Calculated properties

* Fe1 Mn1 Ni6 in P4/mmm, +2% biaxial strain parallel to (001): RPBE average DOS within approximately ±0.2 eV of the Fermi level 0.683 states/eV per atom, spin polarisation in the vicinity of the Fermi level -45.99 %, largest local magnetic moment (spin contribution) 3.491 Bohr magnetons
* C2 Hf1 Ta1 in P-6m2: PET-OMAD-S (machine-learned potential) bulk modulus 264 GPa
* Mo1 O6 W1 in Pmm2, +0.75% [001] uniaxial strain: DFT-LDA V/N 13.6 Å³ per atom
* Nb1 Pt1 Ru5 Ta1 in Pmm2: AM05 formation energy per atom -0.30 eV atom⁻¹
* zincblende CdTe in F-43m: r2SCAN+D4 V/N 34.8 Å³ per atom [measured: volume 34.01 Å³/atom (diffraction)]
* Pt3 Si5 Ti2 Zr2 in C2: r2SCAN meta-GGA mean bond length between the Pt site and its 14 nearest neighbours 2.987 angstrom
* Ag1 H2 Na1 O2 in Pm: DFT (PBE) calculated energy band gap 0.00 eV
* greenockite (CdS), -2.4% biaxial strain parallel to (0001): WC strain-induced change in total energy 8.752 meV per atom, average of the two in-plane principal stresses (tension taken as positive) -2.351 GPa
* Ba1 Ca1 O6 Ti2 in P4/mmm, -2% [001] uniaxial strain: DFT (PBEsol) (remark: doubtful) hole effective mass mh* harmonically averaged over directions 1.139 m_e
* S2 Se1 Zn3 in P3m1, P = 3 GPa: GW (G0W0 from PBEsol) calculated energy band gap 2.74 eV
* Hf1 O4 Ti1 in Pc, +2.4% [010] uniaxial strain: MACE-MPA-0 (machine-learned potential) strain-induced change in total energy 3.883 meV per atom, uniaxial stress (+ tensile, − compressive) 4.558 GPa
* perovskite KNiF3, -1.2% [110] uniaxial strain: PBEsol+U largest local magnetic moment (spin contribution) 1.802 Bohr magnetons [measured: unstrained KNiF3 (perovskite, Pm-3m): ordered moment 2.2 μB (for Ni)]